At the PET-OMAD-S (machine-learned potential) level, MoW3 (No. 166) shows an average volume per atom of 15.6 Å³ per atom.
According to DFT-PBEsol, wurtzite AlAs (P63mc) (remark: doubtful) has an average volume per atom of 23.0 Å³ per atom. In the lab, AlAs (F-43m) shows a volume of 22.67 Å³/atom (diffraction).
At the MACE-MPA-0 (machine-learned potential) level, 2H-BaMnO3 (P63/mmc) (remark: not the ground state) shows an average volume per atom of 14.4 Å³ per atom. As measured, it has a volume of 13.54 Å³/atom (diffraction).
According to DFT-PBEsol, GaInSb2 (No. 156) (superlattice, 1/1 stacking) has an average volume per atom of 31.4 Å³ per atom.
At the DFT-PBEsol level, Cu3Te2 (No. 99) shows an average volume per atom of 18.8 Å³ per atom.
According to PET-MAD-S 1.6 (machine-learned potential), AgAl2CuSe4 (No. 7) (superlattice, 2/2 stacking) has an average volume per atom of 23.1 Å³ per atom.
At the PET-OMat-S (machine-learned potential) level, rock salt NZr shows an average volume per atom of 12.1 Å³ per atom. Experiment gives it a volume of 11.99 Å³/atom (diffraction).
According to DFT (LDA), Mo6SiGe (Pm-3) (1 + 1 superlattice) has an average volume per atom of 14.4 Å³ per atom.
According to DFT-PBE, N-phase NaNbO3 has an average volume per atom of 12.3 Å³ per atom. As measured, it has a volume of 11.93 Å³/atom (84 K, diffraction).
At the PET-MAD-S 1.6 (machine-learned potential) level, AlGaN2 (No. 156) (superlattice, 2/2 stacking) shows an average volume per atom of 10.9 Å³ per atom.
According to EAM (force field), Co2CuNiPt2 (No. 25) (superlattice, 1/1 stacking) has an average volume per atom of 12.1 Å³ per atom.
According to DFT-PBE, SiGeC6 (P-4m2) (1 + 1 superlattice) has an average volume per atom of 8.4 Å³ per atom.
At the MACE-MPA-0 (machine-learned potential) level, GdO3Sc (No. 164) (superlattice, 4/4 stacking) shows an average volume per atom of 12.9 Å³ per atom. When GdO3Sc (Pnma) is measured, the volume is 12.47 Å³/atom (diffraction).
At the DFT-PBE level, CoHfNi (No. 115) (superlattice, 2/2 stacking) shows an average volume per atom of 13.7 Å³ per atom.
According to DFT-PBEsol, Hf2MoSi4W (No. 25) has an average volume per atom of 15.8 Å³ per atom.
According to PET-MAD-S 1.6 (machine-learned potential), tetragonal perovskite BaO3Ti has an average volume per atom of 12.9 Å³ per atom. As measured, it has a volume of 12.85 Å³/atom (diffraction).
At the PET-OMat-S (machine-learned potential) level, ZrTiCr2N4 (P4/mmm) (1 + 1 superlattice) shows an average volume per atom of 10.1 Å³ per atom.
According to DFT-PBE, Hf2NbO8W (No. 1) (superlattice, 2/2 stacking) has an average volume per atom of 11.2 Å³ per atom.
According to PET-OMat-S (machine-learned potential), ZnCdHg2S2Te2 (P3m1) (1 + 1 superlattice) has an average volume per atom of 29.9 Å³ per atom.
At the DFT-r2SCAN level, CsI3V (No. 194) shows an average volume per atom of 40.6 Å³ per atom. Experiment gives CsI3V (P63/mmc) a volume of 38.72 Å³/atom (diffraction).
At the PBE+D3(BJ) level, 4H-SeZn shows an average volume per atom of 22.6 Å³ per atom. As measured, SeZn (F-43m) has a volume of 22.55 Å³/atom (diffraction).
According to DFT-PBEsol, AsBa2Br2P (No. 1) (superlattice, 3/3 stacking) has an average volume per atom of 32.2 Å³ per atom.
According to SevenNet-0 (machine-learned potential), FeNiB2 (Pmn21) has an average volume per atom of 8.0 Å³ per atom.
At the SevenNet-l3i5 (machine-learned potential) level, S2SeTeZn4 (No. 115) (superlattice, 2/2 stacking) shows an average volume per atom of 23.3 Å³ per atom.